AlGaN2(11-20) surface (R3m)
functional: r²SCAN
ionization energy: 5.81 eV

GeOsSe(1 1 0) surface (Pmn21)
functional: r2SCAN+rVV10
ionization energy: 4.97 eV

SrLaAlO4 (strontium lanthanum aluminate) (P21/c), (0 0 1) surface
functional: r²SCAN
ionization energy: 4.47 eV

Ca3O6Pd2(1 1 -1) surface (C2/c)
functional: r²SCAN
ionization energy: 3.90 eV

GeSe (germanium selenide) (R-3m), (0001) surface
functional: r2SCAN+D4
ionization energy: 4.58 eV
measured: GeSe (orthorhombic (GeS-type, Pnma)): ionisation energy = 5.47 eV (photoemission)

Al3As3SeZn(0 1 0) surface (Pmn21)
functional: r²SCAN
ionization energy: 5.46 eV

InN (indium nitride) (F-43m), (1 1 0) surface
functional: r²SCAN
ionization energy: 5.27 eV

Ga6S4Se4Te(0 0 1) surface (Pmmn)
functional: r2SCAN+rVV10
ionization energy: 4.87 eV